First-principles data

Calculations on MgMnO3 (Cmcm) with vdW-DF2 (remark: not the ground state) yield a maximum local spin moment of 2.467 μ_B, a MAE per atom (> 0 for easy axis) of 0.001 meV per atom, a uniaxial magnetocrystalline anisotropy constant K_u (positive for easy axis) of 0.010 MJ/m³ and an orbital moment of the most magnetic element of -0.022 μ_B. Measurements on MgMnO3 (R-3) find an ordered moment of 2.527 μB (for Mn, 3 K, powder neutron diffraction).